compound  symmetry  experiment  theory  remark  result
SmNa3Br6  No. 148  -  hybrid DFT (HSE06)  4f levels left out  calculated smallest direct gap 5.69 eV
LaAgSe2  No. 14  -  hybrid DFT (HSE06)  -  calculated smallest direct gap 1.81 eV
SrTe  P63/mmc  SrTe (Fm-3m): smallest direct gap = 3.6 eV (optical spectroscopy)  DFT-PBE  -  calculated smallest direct gap 2.51 eV
BiBa2At  No. 166  -  hybrid DFT (HSE06)  -  calculated smallest direct gap 1.54 eV
LiMgN  P4/nmm  LiMgN (alloy, Fm-3m): band gap = 3.2 eV (photoacoustic spectroscopy)  hybrid DFT (HSE06)  -  calculated smallest direct gap 3.52 eV
chalcopyrite GaAgTe2  -  band gap = 1.32 eV, density = 6.05 g/cm³ (chalcopyrite, X-ray)  hybrid DFT (HSE06)  -  calculated smallest direct gap 1.19 eV; mass density 5.82 g/cc; signed distance to the hull of all other phases (positive above) -65 meV atom⁻¹
AlLiSi2O6  No. 82  -  hybrid DFT (HSE06)  -  calculated smallest direct gap 7.47 eV
PbZrB2O6  No. 148  -  hybrid DFT (HSE06)  -  calculated smallest direct gap 5.56 eV
fergusonite-type TaEuO4  -  -  r2SCAN+rVV10  -  calculated smallest direct gap 0.70 eV
TaCs3S4  No. 36  -  hybrid DFT (HSE06)  -  calculated smallest direct gap 3.81 eV
10H-ZnS  -  ZnS (sphalerite, F-43m): band gap = 3.6 eV (at Γ)  hybrid DFT (HSE06)  -  calculated smallest direct gap 3.39 eV
ordered Cs0.5RbNa0.5WO4  No. 164  -  hybrid DFT (HSE06)  -  calculated smallest direct gap 6.59 eV
V2CeO7  No. 36  -  r2SCAN+U  -  calculated smallest direct gap 1.77 eV
PtRb2As2  No. 63  -  hybrid DFT (HSE06)  -  calculated smallest direct gap 1.91 eV
YO2H2F  No. 11  -  r2SCAN+rVV10  -  calculated smallest direct gap 5.24 eV
Fe2CaO6  No. 162  -  r2SCAN+U  -  calculated smallest direct gap 1.74 eV